* ZnPt$_{2}$Rh (Cmmm, orthorhombic), -4.5% biaxial strain parallel to (001): PET-OMat-S (machine-learned potential) volume 14.2 Å³ per atom
* ordered InP$_{0.5}$Sb$_{0.5}$ (I$\bar{4}$2d, tetragonal): hybrid DFT (HSE06) volume 30.0 Å³ per atom
* BaPdGaSi2 (I4mm): rev-vdW-DF2 volume 21.0 Å³ per atom
* Mg4Ga4P3N (I4mm): hybrid DFT (HSE06) volume 17.9 Å³ per atom
* CdCaO$_{2}$ (P4/mmm, tetragonal): DFT-PBEsol volume 13.2 Å³ per atom
* GaCuSSe (I2$_{1}$2$_{1}$2$_{1}$, orthorhombic): DFT (r2SCAN) volume 20.1 Å³ per atom
* PbSbNO$_{2}$ (Ima2, orthorhombic): DFT-PBEsol volume 13.4 Å³ per atom
* MgMoCu2 (P4/mmm): TM volume 13.9 Å³ per atom
* L10 CuPd: DFT (LDA) volume 12.6 Å³ per atom [expt.: CuPd (Pm-3m): volume 13.34 Å³/atom (diffraction)]
* Sn$_2$PbSSeTe (I4mm, No. 107): DFT-PBEsol volume 27.8 Å³ per atom
* ordered ZrTe$_{0.75}$Se$_{0.25}$ (C2, monoclinic): DFT (r2SCAN) volume 23.3 Å³ per atom
* RaAg$_{2}$SiS$_{4}$ (I$\bar{4}$2m, tetragonal): PET-MAD-S 1.6 (machine-learned potential) volume 24.3 Å³ per atom
* rocksalt MgSe (Fm$\bar{3}$m, cubic): PET-MAD-S 1.6 (machine-learned potential) volume 20.5 Å³ per atom
* TiHf$_{2}$GeC$_{4}$ (P3m1, trigonal): hybrid DFT (HSE06) volume 14.1 Å³ per atom
* orthorhombic Sb$_{2}$Se$_{3}$ (Pnma, orthorhombic): MACE-MPA-0+D3(BJ) (machine-learned potential) volume 27.4 Å³ per atom [expt.: volume 26.92 Å³/atom (diffraction)]
* Rh$_{4}$TiZn$_{3}$ (P4/mmm, tetragonal): DFT-PBEsol volume 13.3 Å³ per atom
* PbAuNi$_{2}$ (Fm$\bar{3}$m, cubic): DFT-PBEsol volume 15.0 Å³ per atom
* ordered In$_{0.5}$Al$_{0.5}$N (R3m, rhombohedral), +1.6% biaxial strain parallel to (10$\bar{1}$0): DFT-PBEsol volume 13.1 Å³ per atom
* rutile RuO$_{2}$, -2.25% biaxial strain parallel to (001): DFT (r2SCAN) volume 10.1 Å³ per atom [expt.: unstrained RuO2 (P42/mnm): volume 10.45 Å³/atom (diffraction)]
* CuAuCs$_{4}$As$_{2}$ (C2/m, monoclinic), under an applied pressure of 4 GPa: DFT-PBEsol volume 29.2 Å³ per atom
* NbZrAs (I4/mmm, tetragonal), -0.8% biaxial strain parallel to (001): HISS volume 17.9 Å³ per atom
* Zn$_{4}$NiCa (P$\bar{6}$m2, hexagonal): DFT-PBEsol volume 15.9 Å³ per atom
* CuPd$_{2}$Sc$_{3}$ (P4/mmm, tetragonal): PET-OMat-S (machine-learned potential) volume 17.9 Å³ per atom
* BaAg3Ga (I4mm): DFT-PBEsol volume 23.1 Å³ per atom
* BP (Fm-3m): PET-OMAD-S (machine-learned potential) volume 9.8 Å³ per atom [expt.: BP (F-43m): volume 11.68 Å³/atom (diffraction)]
* Pb4SSeTe2 (R-3m): DFT-PBEsol volume 30.0 Å³ per atom
* 2H-AlN, -0.8% biaxial strain parallel to (11$\bar{2}$0): PET-OMAD-S (machine-learned potential) volume 10.4 Å³ per atom [expt.: unstrained AlN (P63mc): volume 10.43 Å³/atom (diffraction)]
* Li2PtIn (F-43m): SevenNet-l3i5 (machine-learned potential) volume 16.3 Å³ per atom
* AuRb$_{3}$I$_{2}$ (Immm, orthorhombic): DFT-PBEsol volume 46.1 Å³ per atom
* NaLiBaSnO4 (I-4): r²SCAN+D3(BJ) volume 14.6 Å³ per atom
* PbLiCl$_{3}$ (Pm, monoclinic): SevenNet-0 (machine-learned potential) volume 31.3 Å³ per atom
* SiH$_{3}$Br (Cmc2$_{1}$, orthorhombic), under an applied pressure of 1 GPa: rVV10 volume 15.5 Å³ per atom